DFT results

rock-salt VO by optB88-vdW → volume 9.5 Å3/atom; vs experiment: volume = 8.57 Å³/atom (diffraction)
chalcopyrite ZnSiP2 (I-42d) by OFR2 → volume 18.7 Å3/atom
hcp Ru (P63/mmc) by MS2 → volume 13.4 Å3/atom; vs experiment: volume = 13.57 Å³/atom (diffraction)
ZrIr (Pm-3m) by optB86b-vdW → volume 17.7 Å3/atom; vs experiment: volume = 18.26 Å³/atom (diffraction)
D022 TaPd3 (I4/mmm) by PET-OMat (a learned potential that was trained on PBE), at its own relaxed structure and not DFT's → volume 15.6 Å3/atom; vs experiment: volume = 15.01 Å³/atom (diffraction)
CaI2 (P-3m1) by MS2 → volume 43.5 Å3/atom
bütschliite K2Ca(CO3)2 by rVV10 → volume 13.7 Å3/atom; vs experiment: volume = 13.76 Å³/atom (diffraction)
monoclinic CrS by MACE-MPA-0 (a learned potential that was trained on PBE), at its own relaxed structure and not DFT's (remark: in space group P6_3/mmc) → volume 14.3 Å3/atom; vs experiment: CrS (P63/mmc): volume = 14.81 Å³/atom (diffraction)
Na7Co2O6 (C2/c) by DFT-PBEsol → volume 14.1 Å3/atom; vs experiment: volume = 14.47 Å³/atom (diffraction)
In4Se3 (Pnnm) by RPBE → volume 32.2 Å3/atom
sylvanite AgAuTe4 by DFT-PBE → volume 29.4 Å3/atom; vs experiment: volume = 27.76 Å³/atom (diffraction)
FeB-type HfSi by PET-MAD (a learned potential that was trained on r2SCAN), at its own relaxed structure and not DFT's → volume 16.9 Å3/atom; vs experiment: volume = 16.97 Å³/atom (diffraction)